Calculated properties

When ordered Mg0.25Zn0.75O [Amm2] is calculated with PBEsol+D3, the computed band gap is 1.17 eV. In experiments on Mg0.25Zn0.75O (alloy, wurtzite, P63mc), the band gap is 3.8 eV (film, 300 K, optical absorption). We ran PET-OMat-S+D3(BJ) (machine-learned potential) on Te-site P (P_{Te}) in wurtzite magnesium telluride (substitution level 1/18) and found that its substitution energy is 1.05 eV. We ran r2SCAN on VW3Ge2Si6 [C2/m] and found that its density of states within about 0.4 eV of the Fermi level is 0.240 states/eV per atom. When a two-dimensional crystal of ordered Hf0.5Zr0.5S2 [C2/m] (2-layer) is calculated with PBE0@PBE, the ionization energy is 7.24 eV. When a (11-20)-oriented surface of ordered Ta0.5Nb0.5C [R-3m] (6.3 Å thick) is calculated with PBEsol, the work function is 4.19 eV. When neutral Ga on the Al site (Ga_{Al}) in Ga5AlN3P3 [P3m1] (relative to the pure elements, supercell of 48 atoms) is calculated with MACE-MPA-0+D3(BJ) (machine-learned potential), the formation energy is 1.56 eV. When a (110)-oriented surface of Li2ZnGe [F-43m] (10.8 Å thick) is calculated with PBEsol, the surface energy is 0.76 J/m². We ran MACE-MPA-0 (machine-learned potential) on MgBeO2 [Cm] and found that its bulk modulus is 145 GPa. We ran PBEsol on Hf-site Nb (Nb_{Hf}) in HfTiN [Cmmm] (substitution level 1/8) and found that its lattice constant a is 6.955 Å, its lattice constant b is 7.438 Å, its lattice constant c is 3.110 Å, its mean distance from the doped site to its 3 nearest neighbours is 2.169 Å and its change in volume per atom is -0.807 %. When a neutral Zr monovacancy (V_{Zr}) in Zr3CN [R3c] (supercell of 30 atoms) is calculated with r2SCAN, the density of states within about 0.4 eV of the Fermi level is 0.550 states/eV per atom. We ran PBEsol on a (001)-oriented surface of rocksalt cesium bromide (7.2 Å thick) and found that its mean distance to the nearest neighbour is 3.525 Å, its distance between the film's outermost nuclei is 3.534 Å and its shortest distance between two atoms is 3.525 Å. We ran optB88-vdW on a two-dimensional crystal of Sn3S2Se4 [Cm] (layer count 1) (remark: doubtful) and found that its ionization energy is 6.17 eV. When a (100)-oriented surface of tungsten digermanide (WGe2) [I4/mmm] (10.0 Å thick) is calculated with PBE, the work function is 4.68 eV. When a (100)-oriented surface of ordered Cs0.5K0.5HF2 [I422] (5.9 Å thick) is calculated with PBEsol (remark: doubtful: the cells may differ in a second way, such as a distortion that only some of them made, so their differences needn't come from the stated change), the electron affinity is 1.19 eV. We ran SevenNet-0 (machine-learned potential) on MnFe3Co2Ni10 [Pmm2] (pair in the far arrangement) (remark: doubtful: the cells may differ in a second way, such as a distortion that only some of them made, so their differences needn't come from the stated change) and found that its interaction energy of the pair (negative for attraction) is -0.204 eV. We ran r2SCAN on a (11-20)-oriented surface of GaAl2P3 [P3m1] (3.9 Å thick) and found that its surface energy is 0.79 J/m². When ordered HfSn0.5Si0.25Ge0.25O4 [Pmmm] is calculated with PBEsol (remark: doubtful: it includes the strain energy of another functional's geometry), the energy of mixing from Hf2SnSiO8 and Hf2SnGeO8 in the Immm structure is 2.657 meV/atom. When a neutral Si monovacancy (V_{Si}) (site 3 of 3) in SnSi5Ge6 [Pmm2] (relative to the pure elements, supercell of 24 atoms) is calculated with PBE (remark: doubtful: it includes the strain energy of another functional's geometry), the formation energy is 2.27 eV. When the (010) surface of SnSiO4 [Cmmm] (12.9 Å film) is calculated with PBE0@PBE, the electron affinity is 5.01 eV. When tantalum diboride (TaB2) [Cmmm] is calculated with PBEsol, the density of states within about 0.4 eV of the Fermi level is 0.330 states/eV per atom. We ran PBE on Ni-site Co (Co_{Ni}) in Ni2AlO4 [I41/amd] (substitution level 1/8) (remark: not the ground state; doubtful) and found that its density of states within about 0.4 eV of the Fermi level is 0.422 states/eV per atom and its spin polarisation near the Fermi level is 13.06 %. We ran PBE on a two-dimensional crystal of platinum(IV) sulfide (PtS2) and found that its electron affinity is 4.56 eV. When a (11-20)-oriented surface of ordered Cd0.5Hg0.5S [P3m1] (4.2 Å thick) is calculated with HSE06@PBE, the computed smallest direct gap is 2.736 eV. When a slab cut parallel to the (100) plane of magnesium fluoride (MgF2) (thickness ≈ 9 Å, H substituted for the outermost F) is calculated with PBEsol, the computed band gap is 4.23 eV.